DFT results

With r²SCAN, we obtain for ZnCo₄S₈ [F4̄3m] a density of 4.35 g/cm³.

With r²SCAN, we obtain for Ta2V4Zn3N3 [C2/c] a field gradient Vzz (Ta) of 5.06 ×10²¹ V/m², a field gradient's asymmetry (Ta) of 0.15, a quadrupole coupling size (Ta) of 388 MHz and a highest NQR line (Ta) of 83.0 MHz.

With r²SCAN, we obtain for Cu [P6/mmm] a volume of 12 Å³ per atom. Experimentally, Cu (Fm-3m) has a volume of 11.81 Å³/atom (diffraction).

Calculations on Rb₃CmP₂S₈ [P2₁] with r2SCAN+rVV10 yield a net moment of 7 μB per formula unit and a magnetisation of 0.22 T.

With r2SCAN+rVV10, we obtain for BaCeCl₆ [C2/m] an electron density of states mass of 40 m_e, an effective density of conduction states at 300 K of 6.4e+21 per cm³, a distance to the next conduction band of 0.14 eV, a hole mass of 2.3 m_e, a hole density of states mass of 3.6 m_e and an effective density of valence states at 300 K of 1.7e+20 per cm³.

Calculations on NaNi4P3 [P4/mmm] with r²SCAN yield an interband ε2 (3 eV) of 9.0 and an interband ε2 (5 eV) of 6.7.

Calculations on inverse perovskite Ca₃TlN with r²SCAN yield a bulk modulus of 53 GPa.

Calculations on Cs2Pb2TeS2 [C2/m] with r2SCAN+rVV10 yield a volume of 41 Å³ per atom.

Calculations on the 121Sb Mössbauer spectrum of Ag3Mg2SbO6 [P3112] with r²SCAN yield an isomer shift against InSb (Sb) of 7.67 mm/s, a quadrupole coupling (Sb) of -2.14 mm/s, a field gradient Vzz (Sb) of 4.87 ×10²¹ V/m² and a field gradient's asymmetry (Sb) of 0.01.

Calculations on Gd₃(SeO₃)₄F [P6₃mc] with r²SCAN yield a log moment slope with log volume of 0.01 and a hydrostatic bulk modulus of 53.0 GPa.

Calculations on K2Ca(TeO3)2 [R-3m] with r²SCAN yield a volume of 18 Å³ per atom.

Calculations on RuPt₄ [R3̄m] with r²SCAN yield a mean Bader charge (Ru) of 0.33 e and a mean Bader charge (Pt) of -0.08 e.

Calculations on CsKBeBr₄ [P2₁/m] with r2SCAN+rVV10 yield a mean electron effective mass of 0.35 electron masses.

Calculations on Zr₆ZnSn [Pm3̄] with r²SCAN yield a volume of 22 Å³ per atom.

With r²SCAN, we obtain for MgPtIn₄ [I4/mcm] a mean Bader charge (Mg) of 1.55 e, a mean Bader charge (Pt) of -1.75 e and a mean Bader charge (In) of 0.05 e.

Calculations on RbCeScCl6 [C2/c] with r2SCAN+U yield a mean Bader basin volume (Rb) of 29.4 Å³, a mean Bader basin volume (Ce) of 21.5 Å³, a mean Bader basin volume (Sc) of 11.2 Å³ and a mean Bader basin volume (Cl) of 35.3 Å³.